[DFT (PBEsol)] Ge1 Hf1 N4 Si1 (I212121, #24): lattice constant a = 6.002 Å, lattice constant b = 7.003 Å, lattice constant c = 7.377 Å, density = 7.180 g/cm³, mean distance to the nearest neighbour = 1.816 Å, mean distance from Ge to its 4 nearest neighbours = 1.874 Å
[DFT (PBE)] C2 Hf1 Zr1 (R-3m, #166), fluorine-on-carbon substitution, dopant: F, 25%: lattice constant a = 3.321 Å, lattice constant c = 19.51 Å, mean distance from the doped site to its 6 nearest neighbours = 2.672 Å, change in volume per atom = 21.29 %
[DFT (PBEsol)] rock-salt tin monoselenide (Fm-3m, #225), bismuth-on-tin substitution, dopant: Bi, 6.25%: lattice constant a = 5.961 Å, mean distance from the doped site to its 6 nearest neighbours = 2.983 Å, change in volume per atom = 0.467 %
[DFT-LDA] Ga1 In1 Sb2 (P3m1, #156), silicon-on-gallium substitution, dopant: Si, 25%: lattice constant a = 4.444 Å, lattice constant c = 7.212 Å, mean distance from the doped site to its 4 nearest neighbours = 2.659 Å, change in volume per atom = 0.377 %
[DFT (PBE)] Hf1 O8 Si2 Sn1 (I-4m2, #119): lattice constant a = 6.606 Å, lattice constant c = 6.053 Å
[DFT (PBEsol)] Al2 C1 N1 Ti2 (Imm2, #44): lattice constant a = 4.050 Å, lattice constant b = 4.156 Å, lattice constant c = 8.687 Å, density = 3.991 g/cm³, mean distance to the nearest neighbour = 2.036 Å, shortest distance between two atoms = 2.026 Å
[r2SCAN meta-GGA] TaNbC2 (R-3m): lattice constant a = 3.162 Å, lattice constant c = 15.50 Å
[PBE+D3(BJ)] Bi2 Sb4 Se2 Te7 (P1, #1): lattice constant a = 4.254 Å, lattice constant b = 10.20 Å, lattice constant c = 11.26 Å
[DFT (PBE)] Ge2 Si1 Sn1 (P-4m2, #115), gallium-on-silicon substitution, dopant: Ga, 12.5%: lattice constant a = 4.167 Å, lattice constant c = 5.952 Å, mean distance from the doped site to its 4 nearest neighbours = 2.518 Å, change in volume per atom = 0.514 %
[r2SCAN meta-GGA] Ga2 In1 P3 (P21, #4): lattice constant a = 3.940 Å, lattice constant b = 6.500 Å, lattice constant c = 10.48 Å
[DFT (PBE)] ScNi2 (Fd-3m): lattice constant a = 6.916 Å; vs experiment: a = 6.926 Å (diffraction)
[DFT (PBE)] CdZnS2 (Pm): lattice constant a = 6.951 Å, lattice constant b = 4.001 Å, lattice constant c = 9.883 Å